Computed values

| Compound | Space group | System | Theory | Result | observed |
|---|---|---|---|---|---|
| W2Co6AlCu3 | I4mm, tetragonal | - | GGA-PBEsol | total magnetic moment per atom 0.26 Bohr magnetons per atom | - |
| Ba4O3 | P-43m, cubic | +2.4% isotropic strain within the (111) plane | LDA | volume 30.2 Å^3/atom | - |
| RbPbTlBr6 | P312 | +0.75% biaxial strain in the (11-20) plane | r²SCAN | unit cell dimension a 7.604 Å; unit-cell edge length c 7.381 Å; density ρ 4.424 g/cm³; mean nearest-neighbour (NN) spacing 2.885 Å; shortest Tl–neighbor distance in the first coordination shell 2.777 Å; longest center-to-vertex distance in the Tl coordination polyhedron 2.784 Å | - |
| SnSe2 | P-4m2, tetragonal | - | rev-vdW-DF2 | volume 30.3 Å^3/atom | SnSe2 (P-3m1): volume 25.73 Å³/atom (diffraction) |
| Ta2TiC3 | Immm, orthorhombic | - | r²SCAN | total EPC strength λ 0.620; electron mean free path at room temperature 5.413 nm | - |
| ScCuSeTe | R-3m, rhombohedral | - | GW (G0W0 from r2SCAN) | theoretical band gap 1.51 eV | - |
| AtCl3 | Cmc21 | +3.6% shear strain between [100] and [001] | r2SCAN+D3(BJ) | strain energy 0.535 meV per atom; shear stress component 0.152 GPa | - |
| Ba6MgZnS8 | R32 | - | GGA-PBEsol | compression modulus 45 GPa | - |